DFT results

| Formula | Symmetry | Case | Functional | Remark | Result |
|---|---|---|---|---|---|
| trigonal Hf2KSbS6 | P-31m | - | r2SCAN | - | net magnetic moment 0.00 μB per atom |
| tetragonal Cu2AgAsS4 | I-4 | - | HSE06 | - | computed band gap 1.22 eV |
| orthorhombic HClP7F35 | Amm2 | - | r2SCAN+rVV10 | - | formation energy -2.72 eV per atom |
| hexagonal Be2Pd3Y | P6/mmm | - | r2SCAN | - | shear modulus 73 GPa; Young's modulus 187 GPa |
| LiScSiO4 | Pnma | - | r2SCAN | - | formation energy -3.23 eV per atom |
| tetragonal Tl3Os4Zr3Hf3(001) slab | I4mm | slab: large | RPBE | - | adsorption energy of H by RPBE -0.36 eV |
| monoclinic hafnium germanate | C2 | - | HSEsol | - | computed least direct gap 5.06 eV; computed band gap with spin-orbit coupling 5.04 eV; density 8.61 g/cm³; energy above competing phases 48 meV/atom |
| CuZnAl2GeSi2BN8 | Pc | - | HSE06 | - | formation energy -0.84 eV per atom |
| Sc9Zr10N20 | R-3m | - | r2SCAN | - | density 5.73 g/cm³; energy above competing phases 54 meV/atom; cohesive energy 6.85 eV/atom; states at Fermi level 0.19 per eV per atom |
| Ba16TiOsW6O40 | P1 | - | r2SCAN | - | computed band gap with spin-orbit coupling 0.70 eV |
| hexagonal WTeSe | P63mc | H interstitial (H_i) | the study of a defect (r2SCAN+rVV10, against HSE06's band edges) | - | defect's formation energy in mid-gap, under the growth that favours it 1.34 eV |
| tetragonal Al2La9BaN8 | P4mm | - | r2SCAN | - | net magnetic moment 0.00 μB per atom |
| trigonal K3SbO | P3m1 | - | r2SCAN+rVV10 | - | volume 31.5 Å³ per atom |
| tetragonal Co4MnGe6(112) slab | I-42m | - | r2SCAN | - | surface energy 1.32 J/m² |
| tetragonal GaMg2Lu3Ge2O12 | I41/acd | - | a hybrid's calculation of manganese's light (HSE06 ΔSCF on r2SCAN+U's structure, scaled to measurement) | - | energy of Mn²⁺'s emission 1.64 eV |
| monoclinic CuPtNi2Si4 | Pm | no spin | r2SCAN | - | formation energy -0.36 eV per atom |
| monoclinic Ti5ScN4 | C2/m | - | r2SCAN | - | formation energy -1.68 eV per atom |
| tetragonal Th2O3Te | P4/nmm | compare: mixture | RPBE against the same mixture relaxed again | - | energy in RPBE above the mixture of its competing phases 3 meV per atom |
| monoclinic MnH4P2O5 | Cc | - | r2SCAN+U+rVV10 | - | volume 10.9 Å³ per atom |
| triclinic AgBi8Sc7B16O48 | P-1 | - | r2SCANh | - | computed band gap 1.60 eV |
| YWN3 | Iba2 | - | HSE06 | - | computed least direct gap 2.27 eV |
| rhombohedral SrLi4Sb2 | R-3m | - | HSE06+D3 | - | computed least direct gap 2.10 eV; computed band gap with spin-orbit coupling 0.83 eV; density 4.03 g/cm³; energy above competing phases 24 meV/atom |
| TiAg | P-3m1 | - | r2SCAN | - | shear modulus 25 GPa; Young's modulus 68 GPa |
| monoclinic TiGd15O24 | C2 | - | r2SCAN | the magnetic order is undecided | net magnetic moment 0.50 μB per atom |
| orthorhombic AlCu2Ca2(211) slab | Immm | - | r2SCAN | - | work function 3.27 eV |
| Cs2B3C13 | P6/mmm | - | r2SCAN | - | density 2.76 g/cm³; energy above competing phases 31 meV/atom; cohesive energy 6.73 eV/atom; states at Fermi level 0.18 per eV per atom |
| Dy12Ge2Si10O41 | C2/m | - | r2SCAN | - | formation energy -3.37 eV per atom |
| hexagonal GaPt2Er | P63/mmc | - | r2SCAN | - | shear modulus 48 GPa; Young's modulus 129 GPa |
| tetragonal Ir6Y7 | I4/mmm | no spin | r2SCAN | - | density 10.64 g/cm³; cohesive energy 6.33 eV/atom; states at Fermi level 0.401 per eV per atom |
| triclinic tin(IV) pyrophosphate(001) slab | P-1 | atoms: as cut | r2SCAN+rVV10 | - | semilocal ionisation energy 10.72 eV; semilocal electron affinity 5.60 eV |
| cubic Pb3Sc4 | I-43d | - | r2SCAN | - | net magnetic moment 0.00 μB per atom |
| FeSi-type AlPd | - | - | r2SCAN | - | bulk modulus 166 GPa |